v2-sregTM run on V2Co3Al in P4/mmm finished: calculated bandgap = 0.00 eV
PBEsol run on TaMn4Pt in F-43m (remark: doubtful: the average over energy may be far from the value at the Fermi level itself, and can even change the other way) finished: N(E) within ~0.2 eV of EF = 1.319 states/eV per atom
r2SCAN+SOC run on Nb4MoC2N3 in P-6m2 finished: N(E) within ~0.2 eV of EF = 0.340 states/eV per atom
r2SCAN run on ScNi3Al4 in Im-3m (remark: doubtful: it includes the strain energy of another functional's geometry) finished: E_form = -0.30 eV atom⁻¹
r2SCAN run on MgGa2Se4 in I-4, on the lattice of MgAl2Se4 finished: mean distance to the closest neighbouring atom = 2.442 Å, ⟨dNN⟩ (Ga site, 4-fold coordination) = 2.419 Å
Stillinger-Weber (force field) run on ordered Hg0.5Zn0.5S in Pna21, +2% biaxial strain in the (001) plane (remark: without LO-TO splitting) finished: highest-frequency Γ mode without LO–TO splitting = 436 cm-1
PBE0 run on ordered Ga0.5Al0.5BP2 in Pm, -1.6% biaxial strain in the (100) plane finished: lowest Γ-point phonon frequency excluding acoustic modes (imaginary reported as negative) = 90.68 cm-1
r2SCAN+D3(BJ)-ATM run on SrCu3S4 in Cmmm finished: E_form = -0.70 eV atom⁻¹
r2SCAN+SOC run on Na3BiS4 in I-42m finished: volume per atom = 29.7 Å3/atom
PBEsol run on Na2CoSnI6 in R3 finished: D_calc = 4.808 g/cc, mean distance to the closest neighbouring atom = 2.847 Å, lattice constant a = 7.658 Å, c-axis length = 20.10 Å, ⟨dNN⟩ (Co site, 6-fold coordination) = 2.732 Å
BEEF-vdW run on half-Heusler MgCuSn finished: N(E) within ~0.2 eV of EF = 0.343 states/eV per atom, average Fermi velocity = 9.951 10⁵ m/s, polarization-averaged intraband plasma energy = 6.995 eV, product of resistivity and electron mean free path, averaged over directions = 10.79 10⁻¹⁶ Ω m²
LDA run on Ir3Ni3Ge2Si in P-62m (remark: doubtful: it includes the strain energy of another functional's geometry) finished: E_form = -0.32 eV atom⁻¹
optB88-vdW run on NaBaTeF in P4/nmm finished: volume per atom = 27.7 Å3/atom
PBEsol run on Zr2Nb4C3 in P-3m1 finished: N(E) within ~0.2 eV of EF = 0.827 states/eV per atom
SevenNet-l3i5 (machine-learned potential) run on PTaO4 in Cm finished: volume per atom = 13.8 Å3/atom
PBEsol run on AuBiO4 in I-4 finished: lowest Γ-point phonon frequency excluding acoustic modes (imaginary reported as negative) = 119.6 cm-1
PBEsol run on TlErTe2 in R-3m (remark: not the ground state) finished: average Fermi velocity = 0.630 10⁵ m/s, spin polarisation near the Fermi level = -87.63 %, maximum local spin moment = 2.615 Bohr magnetons
r2SCAN run on ordered Mg0.5Zn0.5O in P4/nmm, 4 + 4 superlattice finished: average lattice thermal conductivity at 300 K = 10.84 W/m-K, κ_lat ⊥ c at 300 K = 11.55 W/m-K, phonon thermal conductivity along the c-axis at 300 K = 9.413 W/m-K, average κL at 300 K (isotopically pure) = 11.06 W/m-K
PBEsol run on Y2Se3 in C2/m finished: isotropic shear modulus μ (Hill approximation) = 28.79 GPa, E_VRH = 70.89 GPa, νH = 0.231, polycrystalline longitudinal sound velocity = 4.074 km s⁻¹, aggregate shear-wave velocity VS = 2.409 km s⁻¹
HSE06 run on CaAuP in Amm2 finished: volume per atom = 21.1 Å3/atom; vs experiment: CaAuP (P63/mmc): volume = 20.47 Å³/atom (diffraction)
HSE06 run on Cs2HgSiSe4 in I-4 finished: E_form = -0.88 eV atom⁻¹
MACE-MPA-0 (machine-learned potential) run on Rb4AuHCl2 in P2/m finished: isotropic shear modulus μ (Hill approximation) = 8.47 GPa, E_VRH = 21.69 GPa, νH = 0.280, polycrystalline longitudinal sound velocity = 2.842 km s⁻¹, aggregate shear-wave velocity VS = 1.570 km s⁻¹, ΘD (elastic) = 156.4 K
r2SCAN run on HfCo2B2 in I4/mmm finished: N(E) within ~0.2 eV of EF = 0.330 states/eV per atom
PBEsol run on Ga2AlP2Sb in I-4m2 finished: aggregate shear-wave velocity VS = 3.103 km s⁻¹, ΘD (elastic) = 362.3 K
HISS run on YTiPdCu in F-43m finished: magnetic moment per atom = 0.51 Bohr magnetons per atom
r2SCAN+D3(BJ) run on ordered MoSe0.5Te1.5 in Pm, +3% uniaxial strain along [100] finished: d_max from Se to its first coordination shell = 2.532 Å, ⟨ε⊥⟩ = -1.324 %
HSE06 run on Zr2FeHg in P4/mmm (remark: doubtful: it relaxed to a cell whose proportions differ from the given one's by over 8%) finished: calculated bandgap = 0.00 eV
r2SCAN run on Ca2AgY in P4mm finished: E_form = -0.12 eV atom⁻¹
r2SCAN run on AgKH2 in R3m finished: hole effective mass (harmonic mean over directions) = 0.963 m0
r2SCAN run on KLiCdO2 in C2/m finished: static relative permittivity = 8.5
r2SCAN+D3(BJ) run on ZnBiI in Cmcm finished: lattice constant a = 4.769 Å, cell length b = 21.06 Å, c-axis length = 4.278 Å, D_calc = 6.203 g/cc, mean distance to the closest neighbouring atom = 2.683 Å
MS0 run on La2CuSi in Fm-3m finished: volume per atom = 24.7 Å3/atom